MACE-MPA-0 (machine-learned potential) predicts that Y4AsBiSb2 in Cmmm ((001) biaxial strain, ε_∥ = -3.6%, ε_⊥ = 0) (remark: without LO-TO splitting) has a highest optical phonon frequency at Γ of 216 1/cm. PBEsol predicts that Al2PTaO8 in Cmmm has a m_h* (harmonic average over directions) of 1.839 m₀, an isotropic shear modulus μ (Hill approximation) of 145.9 GPa, a modulus of elasticity (Hill average) of 363.3 GPa, a Poisson's ratio (Voigt–Reuss–Hill average) of 0.245 and a polycrystalline longitudinal sound velocity of 8.526 km s⁻¹. r2SCAN predicts that Cu2ZnHfS4 in I-42m (+1.6% biaxial strain in the (001) plane, other dimensions held) has a ΔE vs. the undeformed cell of 5.429 meV per atom and a mean in-plane stress σ_∥ (positive = tensile) of 2.662 GPa. r2SCAN predicts that SrAu2ZnAl2 in C2/m has a volume per atom of 20.8 Å^3/atom. r2SCAN predicts that ordered HgGe0.5Si0.5As2 in I-4 (uniaxial strain ε = +2% along [001]) has a ΔE vs. the undeformed cell of 1.597 meV per atom and an axial stress under uniaxial loading (tensile positive) of 1.058 GPa. r2SCAN predicts that YScAl2O6 in R-3 has a direction-averaged optical dielectric constant of 3.501, a long-wavelength refractive index n_∞ averaged over polarisation directions of 1.871 and a birefringence Δn (n_e − n_o) of 0.015. PBEsol predicts that Y2Se3 (yttrium sesquiselenide) in C2/c (remark: doubtful) has a direction-averaged optical dielectric constant of 7.847 and a long-wavelength refractive index n_∞ averaged over polarisation directions of 2.801. MACE-MPA-0 (machine-learned potential) gives Zn6HgSe3Te4 in R3m (remark: without LO-TO splitting) a highest optical phonon frequency at Γ of 203 1/cm. In the lab, AgGa (Pm-3m) shows a volume of 15.94 Å³/atom (diffraction). PET-OMat-S (machine-learned potential) predicts that AgGa in R-3m has a volume per atom of 17.8 Å^3/atom. SevenNet-0 (machine-learned potential) gives YAlV2O8 in I-4 (remark: without LO-TO splitting) a highest optical phonon frequency at Γ of 813 1/cm. r2SCAN predicts that B33 ZrAl (remark: without LO-TO splitting) has a highest optical phonon frequency at Γ of 395 1/cm. rVV10 predicts that CaAgTeI in R-3m has a m_h* (harmonic average over directions) of 0.506 m₀, an isotropic shear modulus μ (Hill approximation) of 10.84 GPa, a modulus of elasticity (Hill average) of 28.55 GPa, a single-crystal elastic constant C11 of 47.04 GPa and a single-crystal elastic constant C12 of 22.17 GPa.